Computed values

According to DFT (PBE), a (010)-oriented surface of sanmartinite (WZnO4) (11.6 Å thin film) has an ionization energy of 7.24 eV.
At the HSE06@PBE level, a freestanding sheet of Sb2SeTe2 (R3m) (1L) (remark: doubtful) shows an ionization energy of 5.52 eV.
According to DFT (PBE), the (11-20) surface of Cd5S3SeTe (R3m) (4.2 Å film) has an ionization energy of 5.73 eV.
According to HSE03, a sheet of Sb2SSeTe (R3m) (3 layers) (remark: doubtful) has an ionization energy of 5.06 eV.
At the RPBE level, a (11-20)-oriented surface of TiSiC2 (P3m1) (6.5 Å thin film) shows an ionization energy of 4.11 eV.
According to DFT (PBEsol), a (110)-oriented surface of KCsSiF6 (F-43m) (6.1 Å thin film) has an ionization energy of 7.79 eV.
According to HSE06@PBE, a (110) thin film of GaP (approximately 12 Å thick, with Sb on the outermost P sites) has an ionization energy of 4.43 eV.
At the DFT (PBEsol) level, a (11-20)-oriented surface of Pb5S3SeTe (R3m) (6.4 Å thin film) shows an ionization energy of 4.54 eV.
According to PBE0, a freestanding sheet of InBiTe3 (C2/m) (2L) (remark: doubtful: the cells may differ in a second way, such as a distortion that only some of them made, so their differences needn't come from the stated change) has an ionization energy of 5.87 eV.
At the DFT (PBEsol) level, a (11-20)-oriented surface of Zn2CaP2 (P-3m1) (8.0 Å thin film) shows an ionization energy of 4.22 eV. Experiment gives Zn2CaP2 (P-3m1) an ionisation energy of 5 eV (powder, photoelectron yield spectroscopy).
According to optB88-vdW, the (110) surface of thortveitite-type In2Ge2O7 (C2/m) (5.3 Å film) has an ionization energy of 7.74 eV.
At the DFT (PBEsol) level, a (100)-oriented surface of CuLaOSe (P4/nmm) (4.0 Å thin film) shows an ionization energy of 4.01 eV.
According to DFT (r2SCAN), a (001)-oriented surface of NaO3Br (P213) (10.0 Å thin film) has an ionization energy of 7.06 eV.
At the HSEsol level, Sn substituting for Sb (site 3 of 4) in a sheet of Sb4S3SeTe2 (1 in 16) (remark: doubtful) shows an ionization energy of 5.38 eV.
According to vdW-DF2, a freestanding sheet of BAs (P-6m2) (4L) (remark: doubtful) has an ionization energy of 5.21 eV.
At the DFT (r2SCAN) level, a (111)-oriented surface of cubic BaCl2 (Fm-3m) (17.1 Å thin film) shows an ionization energy of 7.44 eV.
According to HSE06@PBE, the (11-20) surface of NaNCO (R3m) (6.9 Å film) has an ionization energy of 7.25 eV.
According to DFT (PBEsol), a (11-20)-oriented surface of Hg2SeTe (R3m) (9.0 Å thin film) has an ionization energy of 5.09 eV.
At the PBE+D3(BJ) level, a freestanding sheet of 1T-SnSSe (3L) (remark: doubtful) shows an ionization energy of 6.34 eV.
At the DFT (PBEsol) level, a (10-10)-oriented surface of AlN (13.5 Å thin film) shows an ionization energy of 5.73 eV. When AlN (P63mc) is measured, the ionisation energy is 9.5 eV (air-exposed epitaxial film, unchanged after sputter and anneal, synchrotron ARUPS).
At the DFT (PBEsol) level, a (11-20)-oriented surface of Al2PAs (R3m) (9.9 Å thin film) shows an ionization energy of 5.50 eV.
According to DFT-LDA, a (010)-oriented surface of SrF2 (Pnma) (3.8 Å thin film) has an ionization energy of 8.80 eV. Experimentally, SrF2 (Fm-3m) has an ionisation energy of 10.96 eV (printed as work function, Fermi energy plus half the gap).
At the DFT (PBEsol) level, a sheet of InTe shows an ionization energy of 5.49 eV.
According to DFT (PBE), a (010)-oriented surface of SnCu2S3 (Cc) (17.4 Å thin film) has an ionization energy of 4.91 eV. As measured, SnCu2S3 (Cc) has an ionisation energy of 5.18 eV (powder, photoemission yield spectroscopy).